HSE06 run on CdZn3O4 (Pm, no. 6), point defect Ga(Zn) (site 2 of 3), 1 in 12 finished: computed largest eigenvalue gap in the neighborhood of the Fermi level = 1.692 eV, computed occupied-unoccupied gap = 0.000 eV [experiment: CdZn3O4 (alloy, P63mc): band gap 2.46 eV (film, near-band-edge luminescence)]
HISS+SOC run on Ta3Mn (P4/mmm, no. 123), (1 1 0) face, 6.6 Å film finished: D(E) averaged from about 0.2 eV below to about 0.2 eV above EF = 0.777 states/eV per atom